Crystal  Symmetry  Functional  Result  expt.
monoclinic SBr2  P2_1  HSE  theoretical smallest direct band-gap energy Eg,dir 2.13 eV  -
orthorhombic WNiB2  Pnma  r²SCAN  formation energy from the elements -0.34 eV/atom  -
orthorhombic Ge2SeS  Pmc2_1  r²SCAN+rVV10  mean atomic volume 22.4 A^3/atom  -
hexagonal Rb2Pt  P6_3/mmc  r²SCAN+rVV10  D_calc 6.28 g/cm^3; decomposition energy (negative if stable) 148 meV/atom; cohesive energy (E_coh) 2.56 eV/atom  -
monoclinic ScCrO3  C2  r²SCAN  maximum on-site magnetic moment 2.40 μB; μ0M 0.00 T; min(E_non-FM) − EFM -21.1 meV per magnetic atom  ScCrO3 (Pnma): ordered moment = 2.7 μB (for Cr, at 1.5 K, by neutron diffraction, on a powder)
orthorhombic La2MgS4  Pnma  HSE  net magnetic moment μ 0.00 Bohr magnetons per atom  -
SnSe  P63mc  rev-vdW-DF2  theoretical E_gap 0.00 eV  SnSe (orthorhombic layered (GeS type), Pnma): band gap = 0.8 eV (single crystal, 300 K, optical reflectance)
tetragonal Ba2RhIrN2  P4_2/mnm  r²SCAN+rVV10  mean atomic volume 20.4 A^3/atom  -